Calculated properties

Task: estimate the PET-OMat-S (machine-learned potential) result for Ba2LaRuO6 (R-3) (-2% uniaxial strain along [11-20]) (remark: not the ground state).
Answer: V/N 16 Å^3/atom
Measurements on unstrained Ba2LaRuO6 (P-1) find a volume of 15.59 Å³/atom (diffraction).

Task: estimate the PET-OMat-S (machine-learned potential) result for TaV2SiC4 (P3m1) (-2% equibiaxial strain in (10-10)).
Answer: lowest optical phonon frequency at Γ (imaginary shown as negative) 59.42 cm-1

Q: What does DFT (r2SCAN) give for ordered Mg0.875Cd0.125O (Pmmm)?
A: The density is 4.340 g/cm3, the mean nearest-neighbor separation is 2.081 Å, the unit-cell edge length a is 3.019 Å, the lattice parameter b is 6.072 Å, the lattice constant c is 8.570 Å and the mean distance between the cadmium site and the 6 closest atoms is 2.257 Å.

Task: estimate the DFT (r2SCAN) result for La3Tl2Ga (P-3m1).
Answer: bulk modulus B0 53 GPa